Formula, Space group, System, experiment, Method, Remark, Magnetic moment per atom [μB per atom]
CrInAl2, I4/mmm, -, -, DFT (r2SCAN), -, 0.00
TaVSi6C8, #6, uniaxial strain ∥ [100]: -1.5%, -, DFT (PBEsol), -, 0.05
CoAu4Ni2Cu, #99, -, -, optB86b-vdW, -, 0.26
VSnPtSe6, #8, ↑↓↑↓ spin stacking of (010) planes, -, rVV10, -, 0.00
Co2PdSiO4, #42, -, -, DFT (r2SCAN), -, 0.75
FeCo2Ni9, #123, pressurized to 2 GPa, -, DFT (LDA), -, 0.94
KFeHf2O6, Amm2, -, -, DFT (PBEsol), not the ground state, 0.50
USn, #141, -, -, hybrid DFT (HSE06), doubtful: it relaxed to a cell whose proportions differ from the given one's by over 8%, 1.57
DyInCu3Au, #160, -, -, GAM, -, 0.79
Fe5Pt4Ni, #123, -, -, DFT (PBEsol), -, 1.61
VO2, #62, -, -, WC, -, 0.33
CuFeO2, #194, 90° spin spiral, "CuFeO2 (delafossite, rhombohedral, R-3m): saturation moment per atom 1.25 μB (powder, in a saturating field, 8 K, pulsed-field magnetization)", AM05+U, doubtful: it relaxed to a cell whose proportions differ from the given one's by over 8%, 0.00